DFT results

| crystal | symmetry | case | method | remark | result | expt. |
|---|---|---|---|---|---|---|
| Ca2AuO2Cl | R-3m | - | LDA | - | E_form -2.40 eV/atom | - |
| Co4Ni4N | I4/mmm | - | PBEsol+DMFT | - | maximum PM-phase persistent d-shell moment 0.761 Bohr magnetons; largest instantaneous d-electron local moment 1.596 Bohr magnetons; quasiparticle mass renormalization 2.420 | - |
| TaAl2 | Pnma | - | AM05 | doubtful: it includes the strain energy of another functional's geometry | E_form -0.26 eV/atom | - |
| ScRh4In3 | R-3m | +6.75% shear deformation between [1-100] and [0001] | HSE | doubtful: the average over energy may be far from the value at the Fermi level itself, and can even change the other way | density of states N(E) averaged over approximately E_F ± 0.2 eV 0.353 states/eV per atom | - |
| Ba3ZrTi2O9 | Amm2 | (001) in-plane biaxial strain of +1% | GGA-PBEsol | doubtful | hole conductivity effective mass (directional harmonic mean) 1.360 m_e | - |
| HfSbO4 | C2/m | - | rev-vdW-DF2 | - | E_form -2.29 eV/atom | - |
| ordered In0.8Al0.2P0.6Sb0.2As0.2 | Cc | 100% unlike-species pairs, P1 ordering | HSE | - | ΔE relative to the Cm configuration 0.422 meV/atom | - |
| RbK2P | P4/mmm | P4/mmm order with 67% unlike pairs | SevenNet-l3i5 (machine-learned potential) | - | Hill-averaged shear modulus G_H 6.58 GPa; Young's modulus (Voigt–Reuss–Hill average) 16.86 GPa; highest zone-center phonon frequency of the computed cell 162.1 cm-1; ΔE relative to the Fm-3m configuration 163.7 meV/atom; ν_H 0.281; longitudinal acoustic velocity (polycrystalline average) 3.152 km/s | - |
| NaAlSe2 | I-42d | uniaxially strained by +1.6% along [110], zero transverse strain | DD-PBE0 | - | computed bandgap energy 4.18 eV | - |
| Rb2GeBr2I2 | I4/mmm | (001) in-plane biaxial strain of -2% | HSE | - | electron band mass 0.18 m_e | - |
| MgO | Fm-3m | - | rev-vdW-DF2 | - | density 3.558 g/cm3; avg. NN distance r_NN 2.111 Å; a 4.222 Å; ⟨d⟩ from the Mg site to its 4 NNs 2.111 Å | density 3.584 g/cm³ (X-ray diffraction), a = 4.2 Å (fcc) |
| HfTi3Se8 | C2/m | - | GFN1-xTB (tight binding) | doubtful: it relaxed to a cell whose proportions differ from the given one's by over 8% | cell volume per atom 20.4 Å³/atom | - |
| Cs3NbO8 | I-42m | - | GGA-PBEsol | - | min. optical phonon freq. at Γ (imag. as negative) 34.56 cm-1; average ε_∞ 3.038; static refractive index n(0) averaged over directions 1.743; optical anisotropy Δn (n_e − n_o) -0.005 | - |
| Nb8Au | I4/mmm | (001)-plane biaxial strain: +2%, cell clamped out of plane | r²SCAN | - | density of states N(E) averaged over approximately E_F ± 0.2 eV 0.898 states/eV per atom; strain-induced change in total energy 17.56 meV/atom; avg. in-plane stress (+ = tension) 7.392 GPa | - |
| purple plague (AuAl2) | Fm-3m | +1% uniaxial strain along [110] | MACE-MPA-0 (machine-learned potential) | - | cell volume per atom 18.6 Å³/atom | unstrained AuAl2 (Fm-3m): volume 18.00 Å³/atom (diffraction) |
| Fr3CsBrCl3 | Amm2 | - | GGA-PBEsol | - | Hill-averaged shear modulus G_H 6.01 GPa; Young's modulus (Voigt–Reuss–Hill average) 15.78 GPa; median optical transition energy 9.755 eV; ν_H 0.311; longitudinal acoustic velocity (polycrystalline average) 2.178 km/s | - |
| La4PTe2S | P2/m | - | r²SCAN | - | elastic Debye temperature θ_D 264.1 K | - |
| ordered Mg0.25Cd0.75Te0.25Se0.75 | R3m | - | PBE0-1/3 | - | computed lowest direct band-gap energy E_dir 2.954 eV | - |
| La3TiAl2O9 | P-3m1 | (11-20) in-plane biaxial strain of -1.5% | r²SCAN | - | computed bandgap energy 0.00 eV | - |
| TiMoCo3Pt3 | P-4m2 | (001) in-plane biaxial strain of -2.25% | GGA-PBEsol | - | (001) out-of-plane strain 2.319 % | - |
| ordered Mg0.25Cd0.25Hg0.5Se | P3m1 | 30% unlike-species pairs, P3m1 ordering | r²SCAN | doubtful: the gap is so narrow that the bands may be inverted | electron band mass 0.04 m_e | - |
| Re3MoS4Te4 | R3m | - | MACE-MPA-0 (machine-learned potential) | - | cell volume per atom 22.0 Å³/atom | - |
| Cs3H2F | Cmcm | - | LDA | doubtful: it includes the strain energy of another functional's geometry | ΔE relative to the I4/mmm configuration -2.472 meV/atom | - |
| Cd3In2Al | Cmmm | - | r²SCAN | - | cell volume per atom 23.3 Å³/atom | - |